Computed values

HSE06 predicts that tetragonal Zr<sub>4</sub>W intermetallic in I4/m, no. 87 (remark: without LO-TO splitting) has a highest zone-center phonon frequency of 201 cm⁻¹. HISS gives monoclinic indium gallium selenide (InGaSe<sub>2</sub>) in P2<sub>1</sub>/m, no. 11 a mean electron effective mass of 0.37 electron masses. PBEsol+SOC gives CaMnSi2O6 in R-3 a computed band gap of 1.05 eV. PBEsol gives orthorhombic tantalum titanium carbide (TaTiC<sub>2</sub>) in Pmmn, no. 59 a resistivity at 300 K of 13.9 μΩ cm. optB88-vdW gives tetragonal tin lead silicide (Sn<sub>2</sub>PbSi) in I-42d, no. 122 a lowest optical phonon at the zone centre (negative if imaginary) of 30.67 cm⁻¹. When unstrained Si (4-layer polytype, P63/mmc) is measured, the highest zone-centre phonon is 516 cm⁻¹ (powder, Raman at room temperature). r2SCAN predicts that hexagonal diamond silicon in P6<sub>3</sub>/mmc, no. 194 (+1.5% biaxial strain in the (10-10) plane) (remark: without LO-TO splitting) has a highest zone-center phonon frequency of 506 cm⁻¹. r2SCAN gives Zr3Cu2 in I4/mmm (at 4 GPa) a volume of 17.9 Å³ per atom. r2SCAN predicts that monoclinic K₃RbN₄F₂ in No. 8 has a density of states within about 0.2 eV of the Fermi level of 0.470 states/eV per atom. PBEsol gives InAlP2 in P-4m2 (+3% biaxial strain in the (001) plane) a volume of 23.3 Å³ per atom. PBEsol predicts that monoclinic cesium rubidium lithium bromide (CsRbLi<sub>4</sub>Br<sub>6</sub>) in C2/m, no. 12 has a formation energy of -1.74 eV per atom. PBEsol gives tetragonal Cs<sub>2</sub>K<sub>2</sub>Mg<sub>4</sub>SbP<sub>3</sub> in I4mm, no. 107 a bulk modulus of 23 GPa. PBEsol gives orthorhombic Pb<sub>3</sub>Ge<sub>2</sub>Si in Imm2, no. 44 a formation energy of 0.28 eV per atom. Measurements on Pd2In3 (P-3m1) find a formation enthalpy of -276.2 kJ/mol (powder, 320 K, liquid-tin solution calorimetry). N12 gives trigonal Pd<sub>2</sub>In<sub>3</sub> intermetallic in P-3m1, no. 164 a formation energy of -0.46 eV per atom. As measured, MgZnO2 (alloy, P63mc) has a band gap of 4.5 eV (film). r2SCAN gives rhombohedral magnesium zinc oxide (MgZnO<sub>2</sub>) in R3m, no. 160 (+1.2% biaxial strain in the (10-10) plane) a computed smallest direct gap of 2.134 eV. HLE16 predicts that trigonal hafnium zirconium tin selenide (Hf<sub>2</sub>ZrSnSe<sub>8</sub>) in P3m1, no. 156 has a hole mass (harmonic mean over directions) of 0.880 m_e. PBEsol gives ZrNbGe2O8 in Immm (at 5 GPa) a density of states within about 0.4 eV of the Fermi level of 0.143 states/eV per atom. HISS+SOC predicts that rhombohedral mercury zinc selenide (Hg<sub>3</sub>Zn<sub>2</sub>Se<sub>5</sub>) in R3m, no. 160 has a computed band gap of 0.59 eV. As measured, ZnAl2O4 (Fd-3m) has a formation enthalpy of -2071.1 kJ/mol, or -3.0665 eV/atom (cubic, 298 K). vdW-DF gives ZnAl2O4 spinel in Fd-3m a formation energy of -2.79 eV per atom. MACE-MPA-0 (machine-learned potential) predicts that CaZrSb2 in R3m has an elastic constant C44 of 36.01 GPa, a Poisson's ratio (Hill average) of 0.266, a longitudinal speed of sound in a polycrystal of 4.023 km/s, a transverse speed of sound in a polycrystal of 2.270 km/s and an elastic Debye temperature of 245.3 K. r2SCAN+rVV10 gives gamma-molybdenum monocarbide in P-6m2, no. 187 (+1% biaxial strain in the (0001) plane) a volume of 10.5 Å³ per atom. HSE06 gives CrB-type tantalum monoboride (+0.75% uniaxial strain along [001]) (remark: without LO-TO splitting) a highest zone-center phonon frequency of 595 cm⁻¹. rVV10 predicts that rhombohedral molybdenum vanadium sulfide (MoV<sub>2</sub>S<sub>6</sub>) in R-3, no. 148 (+1.6% uniaxial strain along [11-20]) has a density of states within about 0.2 eV of the Fermi level of 0.672 states/eV per atom, an energy relative to the unstrained cell of 2.126 meV/atom and a uniaxial stress, positive in tension of 2.248 GPa. HSE06 gives trigonal titanium vanadium aluminum nitride (Ti<sub>3</sub>VAl<sub>2</sub>N<sub>2</sub>) in P3m1, no. 156 (remark: doubtful: it includes the strain energy of another functional's geometry) a formation energy of -1.16 eV per atom. HSE06 predicts that cubic SiC<sub>2</sub>As<sub>4</sub> in Pn-3m, no. 224 has a computed band gap of 0.00 eV.